{"compound": "double perovskite Ba2YRuO6", "lab value": "ordered moment = 2.1 μB (for Ru, neutron powder diffraction)", "method": "revPBE", "largest spin moment on one atom [μB]": 1.847}
{"compound": "Co7P5Sb2", "space_group": "Cmc21", "method": "DFT (PBE)", "largest spin moment on one atom [μB]": 0.000}
{"compound": "F2 Li1 Mn2 N2", "space_group": "Cm, monoclinic", "method": "DFT (PBE)", "remark": "not the ground state", "largest spin moment on one atom [μB]": 3.763, "hole mass (harmonic mean over directions) [m_e]": 6.158}
{"compound": "B2 Mn2 Na2 O7", "space_group": "Cc, monoclinic", "method": "DFT (r2SCAN)", "largest spin moment on one atom [μB]": 3.730}
{"compound": "Al9 Co1 Li3 Si5", "space_group": "P-62m, hexagonal", "method": "DFT (PBE)", "largest spin moment on one atom [μB]": 0.000}
{"compound": "YCoO3", "space_group": "Pnma", "method": "DFT (r2SCAN)", "largest spin moment on one atom [μB]": 0.010}
{"compound": "Au2 Fe1 O4 Sc1", "space_group": "C2/m, monoclinic", "system": "+1% biaxial strain in the (001) plane, other dimensions held", "method": "DFT (r2SCAN)", "largest spin moment on one atom [μB]": 4.060, "energy relative to the unstrained cell [meV/atom]": 2.062, "mean in-plane stress, positive in tension [GPa]": 2.864}
{"compound": "NiPS3", "space_group": "C2/m", "system": "+0.5% biaxial strain in the (001) plane", "lab value": "unstrained NiPS3 (C2/m): ordered moment = 1.05 μB (for Ni, by neutron diffraction)", "method": "DFT-LDA", "largest spin moment on one atom [μB]": 0.924, "energy relative to the unstrained cell [meV/atom]": 0.566, "mean in-plane stress, positive in tension [GPa]": 1.052}
{"compound": "Ag1 Fe1 K1 O2", "space_group": "Cccm, orthorhombic", "method": "PBE+U", "largest spin moment on one atom [μB]": 4.040}
{"compound": "Mg1 Ni5 O8", "space_group": "F-43m, cubic", "method": "PBE+U", "largest spin moment on one atom [μB]": 2.000}
{"compound": "Ge1 Mn1 Sb2 Se4 Te1", "space_group": "Cm, monoclinic", "method": "DFT (PBEsol)", "largest spin moment on one atom [μB]": 4.203}
{"compound": "Fe2 O5 Sr1 Y1", "space_group": "I4/mmm, tetragonal", "method": "PBE+U", "largest spin moment on one atom [μB]": 4.130}
{"compound": "O4 Ti1 V1", "space_group": "I-4m2, tetragonal", "system": "started as I-4m2", "method": "HSE03", "largest spin moment on one atom [μB]": 0.891}
{"compound": "Cl3 V1", "space_group": "R-3, rhombohedral", "method": "rev-vdW-DF2", "largest spin moment on one atom [μB]": 1.846}
{"compound": "cubic CaRuO3", "method": "hybrid DFT (HSE06)", "largest spin moment on one atom [μB]": 1.129}
{"compound": "K3Na3NiO4", "space_group": "P63mc", "method": "DFT (r2SCAN)", "largest spin moment on one atom [μB]": 1.600}
{"compound": "Ga1 Gd3 Pd5", "space_group": "Imma, orthorhombic", "method": "PBE+U", "largest spin moment on one atom [μB]": 6.930}
{"compound": "Cs3 F7 Ni2", "space_group": "I4/mmm, tetragonal", "method": "DFT (r2SCAN)", "largest spin moment on one atom [μB]": 1.740}
{"compound": "HfNbV2O8", "space_group": "C2/m", "system": "+2.4% biaxial strain in the (100) plane", "method": "DFT (PBE)", "largest spin moment on one atom [μB]": 1.447, "mean in-plane stress, positive in tension [GPa]": 6.941}
{"compound": "spinel MnFe2O4", "space_group": "Fd-3m", "lab value": "ordered moment = 4.6 μB (spinel, for Mn, 4.2 K, tetrahedral A site, neutron diffraction)", "method": "DFT (r2SCAN)", "largest spin moment on one atom [μB]": 3.971}
{"compound": "C1 Hf1 N1 V1", "space_group": "P4/mmm, tetragonal", "method": "DFT (PBEsol)", "remark": "doubtful", "largest spin moment on one atom [μB]": 0.003}
{"compound": "BaNi2PAs", "space_group": "P4mm", "system": "spins ferromagnetic", "method": "TPSS", "largest spin moment on one atom [μB]": 0.244}
{"compound": "Cr2 Mg1 O4", "space_group": "Cmc21, orthorhombic", "system": "+1% uniaxial strain along [001]", "lab value": "unstrained Cr2 Mg1 O4 (phase not stated): ordered moment = 2.63 μB (for Cr, 4.2 K)", "method": "DFT (PBE)", "largest spin moment on one atom [μB]": 2.300, "energy relative to the unstrained cell [meV/atom]": 0.774, "uniaxial stress, positive in tension [GPa]": 2.729}
{"compound": "Co6Pd", "space_group": "P-3m1", "system": "-0.75% biaxial strain in the (0001) plane", "method": "DFT (PBEsol)", "largest spin moment on one atom [μB]": 1.710, "energy relative to the unstrained cell [meV/atom]": 1.954, "mean in-plane stress, positive in tension [GPa]": -3.819}